As measured, ScPd3 (Pm-3m) has a volume of 15.63 Å³/atom (diffraction). GGA-PBE predicts that L12 ScPd3 (Pm-3m) has a volume of 16.1 Å^3/atom.
r²SCAN gives Ca2ReH6 (Fm-3m) a volume of 10.9 Å^3/atom.
In experiments on ZrO2 (P21/c), the volume is 11.74 Å³/atom (diffraction). GGA-PBE predicts that monoclinic zirconium oxide has a volume of 12.0 Å^3/atom.
r²SCAN gives BaSrSbO3N (Imm2) a volume of 15.4 Å^3/atom.
GGA-PBE gives tetragonal Br3 Li5 O1 (P4/mmm) a volume of 16.6 Å^3/atom.
r²SCAN predicts that tetragonal Al2 Ce1 Pt5 (I4/mmm) has a volume of 16.3 Å^3/atom.
GGA-PBE predicts that monoclinic Ba2 La1 O6 Ta1 (P21/c) has a volume of 16.4 Å^3/atom.
r²SCAN predicts that Y2Ir6P (R-3m) has a volume of 17.2 Å^3/atom.
As measured, P1 Re2 (Pnma) has a volume of 13.62 Å³/atom (diffraction). GGA-PBE predicts that orthorhombic P1 Re2 (Pnma) has a volume of 13.9 Å^3/atom.
HSE06 predicts that Ag3HgF3 (R3m) has a volume of 18.2 Å^3/atom.
rev-vdW-DF2 predicts that Cs2AuH2 (P-3m1) has a volume of 36.5 Å^3/atom.
r²SCAN predicts that monoclinic Co2 Fe1 P6 (P21/c) has a volume of 12.8 Å^3/atom.